DFT results

Q: What does PET-MAD-S 1.6 (machine-learned potential) give for Na2TaNbO6 (R-3, no. 148) (uniaxial strain ε = -2% along [0001])?
A: The mean atomic volume is 11.7 Å³ per atom.

Task: estimate the DFT-PBEsol result for HfTiSn2O8 (P3m1, no. 156) (uniaxial strain ε = +1.5% along [0001]).
Answer: hole eff. mass (directional harmonic avg.) 2.939 mₑ, E(ε) − E(0) 1.080 meV atom⁻¹ and applied uniaxial stress (σ > 0 for tension) 0.825 GPa

Task: estimate the DFT-PBE result for VMo2N3 (P-6m2, no. 187).
Answer: E_f -0.83 eV atom⁻¹

Task: estimate the DFT-r2SCAN result for Ag2Al3 (P-3m1, no. 164) (uniaxial strain ε = -3% along [0001]).
Answer: mean atomic volume 17.3 Å³ per atom

Task: estimate the DFT-PBE result for TiTaGeSi3 (C2, no. 5).
Answer: mean atomic volume 14.9 Å³ per atom

Q: What does HSE06@PBE give for SnSiO4 (C222_1, no. 20)?
A: The calculated E_gap is 4.73 eV.

Task: estimate the PET-OMat-S (machine-learned potential) result for PdCoNi6 (R-3m).
Answer: E_f 0.11 eV atom⁻¹

Task: estimate the DFT-PBEsol result for Nb2Al3Co3 (P-4m2) (remark: doubtful).
Answer: maximum atom-resolved spin moment 0.674 μ_B

Q: What does DFT (LDA) give for Ru2CoNi (P4/mmm, no. 123)?
A: The net magnetization is 0.33 Bohr magnetons per atom.

Q: What does DFT-r2SCAN give for cubic BaFeO3 (Pm-3m, no. 221) ((001) plane strained biaxially by -1%)?
A: The mean density of states in a window of roughly ±0.2 eV centred on E_F is 0.154 states/eV per atom, the spin polarization P close to the Fermi level is 33.01 % and the maximum atom-resolved spin moment is 3.370 μ_B.

Task: estimate the DFT (LDA) result for Au4NCl (I-4m2, no. 119).
Answer: mean density of states in a window of roughly ±0.2 eV centred on E_F 0.235 states/eV per atom

Experiment gives SnS2 (phase not stated) a band gap of 2.18 eV (bulk).
Task: estimate the PBE+D3(BJ) result for SnS2 (Imma, no. 74).
Answer: calculated E_gap 0.00 eV

Q: What does DFT-PBEsol give for Li2VNbO6 (P4/m, no. 83)?
A: The bulk modulus is 159 GPa.

In the lab, BN (F-43m) shows a volume of 5.91 Å³/atom (diffraction).
Q: What does GFN1-xTB (tight binding) give for BN (Fmm2, no. 42)?
A: The mean atomic volume is 9.3 Å³ per atom.

Task: estimate the HSE06@PBE result for InAlO3 (P6_3/mmc, no. 194) (biaxially strained by +1.5% in the (0001) plane, cell otherwise fixed).
Answer: calculated E_gap 3.75 eV

Task: estimate the DFT (LDA) result for Sr2SbTaO6 (I4/m).
Answer: calculated E_g^dir 1.755 eV

Q: What does HSE06@PBE give for HfNF (P-1) (-1% biaxial strain in the (001) plane)?
A: The calculated E_g^dir is 4.379 eV.

Task: estimate the PBE+D3(BJ) result for Hf2SSe3 (P3m1, no. 156) ((0001) plane strained biaxially by +1%).
Answer: lattice strain perpendicular to the (0001) planes -0.405 %

Q: What does rev-vdW-DF2 give for W3GeSi5 (Cm, no. 8)?
A: The mean density of states in a window of roughly ±0.2 eV centred on E_F is 0.107 states/eV per atom.

Task: estimate the DFT-PBEsol result for a sheet of FeBr2 (on the lattice of FeCl2).
Answer: mean density of states in a window of roughly ±0.2 eV centred on E_F 0.782 states/eV per atom, spin polarization P close to the Fermi level -100 % and maximum atom-resolved spin moment 3.465 μ_B

As measured, ZnTe (F-43m) has a volume of 28.08 Å³/atom (diffraction).
Q: What does revPBE+D3(BJ) give for ZnTe (F-43m, no. 216)?
A: The mean atomic volume is 27.9 Å³ per atom.

Q: What does vdW-DF give for Sc4In3N7 (R3m, no. 160)?
A: The E_f is -1.16 eV atom⁻¹.

Task: estimate the RPBE result for Mg2ZnCdO4 (P-4m2) (remark: doubtful).
Answer: hole eff. mass (directional harmonic avg.) 0.743 mₑ

Q: What does PET-MAD-S 1.6 (machine-learned potential) give for MgZnSSe (P3m1, no. 156)?
A: The mean atomic volume is 22.8 Å³ per atom.